Calculated properties

Bi2 Fe1 Ni1 [Cmmm, No. 65], ε = +2.4% along [100], all other strain components zero
functional: GGA-PBEsol
average nearest-neighbor distance ⟨dNN⟩: 2.742 angstrom
smallest first-neighbour distance of nickel: 2.728 angstrom
d_max from Ni to its first coordination shell: 2.808 angstrom

Ge3 Si5 Sn2 [R3m, No. 160], +0.75% isotropic strain within the (0001) plane
functional: MACE-MPA-0 (machine-learned potential)
volume per atom: 24 Å³ per atom

O4 Si1 Zr1 [P321, No. 150]
functional: MACE-MPA-0 (machine-learned potential)
volume per atom: 21 Å³ per atom
expt.: O4 Si1 Zr1 (I41/amd): volume = 10.99 Å³/atom (diffraction)

Co3 O6 Pd2 Pt1 [C2/m, No. 12]
functional: WC
electronic density of states near the Fermi level (within about 0.4 eV): 0.330 states/eV per atom